[r2SCAN+U] MgMn4O8 in Cm: V/N = 10.4 Å³ per atom
[HSE] BiRhO3 in Pnma: calculated bandgap energy = 1.71 eV; vs experiment: band gap = 1.3 eV (powder, diffuse reflectance)
[r2SCAN+rVV10] Tl3BSe3 in P21/m: magnetic moment = 0.00 μ_B/atom
[r2SCAN+rVV10] LiNp3Sb5 in P63/mcm: enthalpy of formation = -0.70 eV per atom
[r2SCAN+rVV10] chalcopyrite LiGaSe2: magnetic moment = 0.00 μ_B/atom
[GGA-PBE] Fe2NiAl in P42/mmc: magnetic moment = 1.15 μ_B/atom; vs experiment: Fe2NiAl (inverse Heusler, Hg2CuTi type, F-43m): saturation moment per atom = 1.115 μB (SQUID magnetometry)
[r2SCAN+rVV10] LiZnN in Pnma: enthalpy of formation = -0.38 eV per atom; vs experiment: LiZnN (F-43m): formation enthalpy = -137 kJ/mol (powder, high-temperature oxide melt drop solution calorimetry)
[GGA-PBE] Cs2PdP2 in Cmcm: V/N = 33.1 Å³ per atom